Formula	Space group	Case	Method	Remark	Result	lab value
HfTiO4	P21/m	-	DFT (PBE)	-	calculated smallest direct gap 3.427 eV	-
(100)-oriented beta-elemental tin surface	-	film thickness 14.8 Å	PET-OMat-S (machine-learned potential)	-	surface energy 0.4 J/m²	Sn (I41/amd): mean surface energy = 0.685 J/m² (solid-vapour, at the melting point)
(10-10)-oriented C14 TaCo2 surface	-	film thickness 4.1 Å	DFT (PBE)	-	work function 4.1 eV	-
(11-20)-oriented Zn2PI surface	P3m1	film thickness 6.1 Å	DFT (PBEsol)	-	ionization potential 5.6 eV	-
Fe5Ni	R-3m	-	MEAM (force field)	-	lowest optical phonon at the zone centre (negative if imaginary) 68.64 cm⁻¹	-
In6Al2P6SbAs	Cm	-	BLYP+D3(BJ)	-	hole mass (harmonic mean over directions) 0.157 m_e; energy of mixing from In3AlP3As and In3AlP3Sb in the Aem2 structure 2.899 meV/atom	-
(001)-oriented trirutile-type magnesium ditantalate surface	-	film thickness 13.8 Å	HSE06@PBE	-	calculated band gap 4.7 eV	bulk MgTa2O6 (P42/mnm): band gap = 4.28 eV (absorption edge in optical transmission)
Au2AgSn	Cmcm	-	optB88-vdW	-	density of states within about 0.2 eV of the Fermi level 0.296 states/eV per atom	-
LiRhAl2	I4/mmm	neutral Al-on-Li antisite, (001)-oriented, in-plane biaxial strain of +2%, supercell size 32 atoms	DFT (PBEsol)	-	density of states within about 0.4 eV of the Fermi level 0.352 states/eV per atom	-
WMoSSe3	P3m1	neutral Mo-on-Se antisite (site 3 of 6), 36-site supercell, all Δμ = 0 relative to the elemental phases	MACE-MPA-0 (machine-learned potential)	doubtful: it includes the strain energy of another functional's geometry	defect formation energy 3.6 eV	-
(100)-oriented Ta2WMo2 surface	C2/m	film thickness 6.5 Å	DFT (r2SCAN)	doubtful: it includes the strain energy of another functional's geometry	surface energy 3.3 J/m²	-
RhTaO4	I41md	-	DFT (r2SCAN)	-	volume 11 Å³ per atom	-
ZnNi2O4	I41/a	In substituting for Zn, 1 in 4	DFT (PBEsol)	-	lattice constant a 5.809 Å; lattice constant c 8.280 Å; mean distance from the doped site to its 4 nearest neighbours 2.052 Å; change in volume per atom 2.909 %	-
Mo4SSeTe6	P3m1	neutral Mo vacancy (site 2 of 4), 36-atom cell	rev-vdW-DF2	-	net spin moment of the cell 0.100 μB; largest spin moment on one atom 0.009 μB	-
(110)-oriented sphalerite zinc telluride surface	-	film thickness 17.3 Å	DFT (PBEsol)	-	surface energy 0.3 J/m²	surface energy = 0.56 J/m² ((110) face, fracture energy, fracture experiments)
(101)-oriented indium(II) telluride surface	I4/mcm	film thickness 10.8 Å	DFT (PBEsol)	-	calculated band gap 0.0 eV	bulk InTe (tetragonal TlSe-type, I4/mcm): band gap = 0.4 eV (77 K, scanning tunnelling spectroscopy)